DFT results

At the r²SCAN+rVV10 level, ScIn2Te4 [R-3m] shows a net spin moment of 0.00 μ_B/atom.

According to r²SCAN+rVV10, Cu2HgGeSeS3 [Cm] has a calculated energy gap of 0.22 eV.

At the r²SCAN+U level, the Sn₂Fe₃Ni₃Li₄O₁₆ (010) surface [No. 8] (remark: with the NH3 split) shows an E_ads (NH₃, metal/metalloid ion site) of -2.39 eV.

At the DFT-HSE06 level, shimazakiite-4O (dicalcium diborate) shows a calculated energy gap of 6.55 eV.

According to DFT-r2SCAN, the (11-26) surface of BaMg6O(PO4)4 [R-3m] (remark: perhaps lowered by a distortion) has a γ_surf of 0.80 J m-2.

According to r²SCANh, SnGa₁₆Zn₇Ge₈N₃₂ [No. 121] has a calculated energy gap of 0.86 eV.

According to DFT-r2SCAN, MoSn₃Ti₁₆O₄₀ [No. 1] has a cell volume per atom of 10.8 A^3/atom.

According to r²SCAN+rVV10, the CdLa₂Se₄ (100) surface [No. 227] has an ionization potential of 5.53 eV.

According to DFT-r2SCAN, the lanthanum metal (100) surface [No. 229] has a γ_surf of 0.64 J m-2.

According to r²SCAN+rVV10, Cu2BeSiTe4 [I-42m] has a formation energy from the elements of -0.17 eV per atom.

At the DFT-r2SCAN level, a neutral Ni vacancy in ThNiSn [F-43m] (Ni-rich) shows a formation enthalpy of 1.10 eV.

According to r²SCAN+rVV10, the Sb₃Se₄ (201) surface [No. 12] has an ionization potential of 4.86 eV.

According to r²SCAN+rVV10, GaAuMg [No. 189] has a crystallographic density Dx of 9.23 g/cm3, an energy relative to competing phases of -35 meV atom⁻¹, an E_coh of 3.32 eV per atom and an electronic DOS g(EF) of 0.26 per eV per atom.

According to DFT-r2SCAN, FeB-type TiSi [Pnma] has a crystallographic density Dx of 4.28 g/cm3, an energy relative to competing phases of -45 meV atom⁻¹, an E_coh of 5.46 eV per atom and an electronic DOS g(EF) of 0.24 per eV per atom. Experimentally, TiSi (Pnma) has a density of 4.34 g/cm³ (orthorhombic, printed as specific gravity).

At the DFT-r2SCAN level, the (041) surface of Mn3Ru [Cmcm] shows a WF of 4.12 eV.

According to DFT-r2SCAN, Zr6Ru7Al16 [Fm-3m] has a mean energy for a set of vacant lattice sites of 1.56 eV.

At the r²SCAN+rVV10 level, Cr2P [Imm2] (no spin) shows a crystallographic density Dx of 6.63 g/cm3, an E_coh of 3.91 eV per atom and an electronic DOS g(EF) of 1.017 per eV per atom.

According to r²SCAN+rVV10, LiAsSe2 [Cc] has a cell volume per atom of 21.9 A^3/atom. When LiAsSe2 (Cc) is measured, the volume is 21.74 Å³/atom (100 K, diffraction).

According to r²SCAN+rVV10, HgCu₂Se₃ [No. 9] has a crystallographic density Dx of 6.98 g/cm3, an energy relative to competing phases of 36 meV atom⁻¹, an E_coh of 3.03 eV per atom and an electronic DOS g(EF) of 0.66 per eV per atom.

According to r²SCAN+U, MnFeO₄B [No. 62] has a net spin moment of 0.00 μ_B/atom.

At the DFT-r2SCAN level, Ba₆Sb₃O₂ [No. 12] shows a formation energy from the elements of -1.70 eV per atom.

According to the study of a defect (r²SCAN, against HSE06's band edges), phosphorus in an interstitial position (Pᵢ) in Sn₃Sr₉O₂ [No. 164] has a defect formation energy (DFE) with EF at the center of the band gap, under defect-favoring growth conditions of 0.91 eV and a ΔEf of the interstitial (EF at mid-gap, μ of the pure element) of -2.29 eV.

At the DFT-r2SCAN level, ScHfN [P3m1] shows a cell volume per atom of 15.7 A^3/atom.

At the DFT-PBEsol level, Sr3PbZr4(AsO4)8 [C2] shows a formation energy from the elements of -2.13 eV per atom.

At the the study of a defect (r²SCAN, against HSE06's band edges) level, a bismuth dopant on a germanium site (BiGe) in chalcopyrite magnesium germanium diarsenide shows a defect formation energy (DFE) with EF at the center of the band gap, under defect-favoring growth conditions of 1.26 eV.

At the DFT-r2SCAN level, Sn₁₅Be₁₆ReAs₃₂ [No. 81] shows a cell volume per atom of 22.1 A^3/atom.

At the DFT-r2SCAN level, the (101) surface of PrScS3 [Pnma] shows a γ_surf of 0.77 J m-2.

At the DFT-HSE06 level, Cr₂HgMg₂₈CaO₃₂ [No. 69] shows a formation energy from the elements of -2.61 eV per atom.

According to r²SCAN+rVV10, without spin-orbit coupling, over all directions, Ga4SnSb2Se [I-42m] has an average electron effective mass of 0.05 m_e.

According to DFT-r2SCAN, ZrTiC2 [C2/m] (no spin) has a calculated energy gap of 0.00 eV.

According to DFT-r2SCAN, a neutral oxygen vacancy (VO) in Ta₁₆Cu₉O₄₈ [No. 69] (O-rich limit) has a formation enthalpy of 4.03 eV.

At the G₀W₀@r²SCAN (with r²SCAN's spin-orbit coupling added) level, GeSeS [No. 14] shows a smallest direct bandgap in single-shot GW (G₀W₀) with spin–orbit effects of 3.44 eV and a lowest direct bandgap relative to the fundamental bandgap (one-shot GW with spin-orbit interaction) of 0.35 eV.